DFT results

With Hartree-Fock, we obtain for AgCd₂AlTe₄ (I4̄2m) (at 3 gigapascals) a calculated direct band gap of 7.763 eV. Calculations on NaLiO₂ (P6₃/mmc) with HSE06 yield a calculated direct band gap of 3.590 eV. Calculations on CsKWO₂F₄ (Cm) (+3% (001) biaxial strain) with HSE06 yield a calculated direct band gap of 4.780 eV. With r2SCAN, we obtain for CdHfN2 (R-3m) (-1.6% biaxial strain in the (0001) plane) a calculated direct band gap of 2.534 eV. With PBEsol, we obtain for SnGeSi₄ (Imm2) (at 1 gigapascals) a calculated direct band gap of 0.201 eV. With rev-vdW-DF2, we obtain for AgTlS (P4/nmm) a calculated direct band gap of 0.729 eV. With HSE06, we obtain for Ba₂SrCaS₄ (P2/m) (+2.25% [100] uniaxial strain, lateral dimensions fixed) a calculated direct band gap of 3.169 eV, a strain energy per atom of 3.741 meV per atom and a uniaxial stress σ (positive in tension) of 1.802 GPa. With DD-r2SCANH, we obtain for Li₇O₂I₃ (I4/mmm) a calculated direct band gap of 6.582 eV. Calculations on Zn2SnSiN4 (I-4) (+2% biaxial strain in the (001) plane, other dimensions held) with HSE06 yield a calculated direct band gap of 2.687 eV. Calculations on CsNa₂LaCl₆ (R3) with HSE06 yield a calculated direct band gap of 6.567 eV. Calculations on Sr₂SnI₆ (C2/m) (+3% (001) biaxial strain) with HSE06+D3(BJ) yield a calculated direct band gap of 3.078 eV, a strain energy per atom of 6.131 meV per atom and an average in-plane stress (tensile positive) of 0.730 GPa. Calculations on ScAuGe (F-43m) with PBEsol yield a calculated direct band gap of 0.882 eV. Calculations on PtTeI₂ (P2₁/m) with DSH yield a calculated direct band gap of 1.336 eV. Calculations on RbN3 (I4/mcm) (on the lattice of CsN3) with HSE06 yield a calculated direct band gap of 5.202 eV. Calculations on YAuO₂ (R3̄m) with LAK yield a calculated direct band gap of 3.250 eV. In experiments on AgGaS2 (I-42d), the band gap is 2.7 eV (77 K, photoluminescence excitation). With DD-RSH-CAM, we obtain for AgGaS₂ (R3m) a calculated direct band gap of 2.150 eV.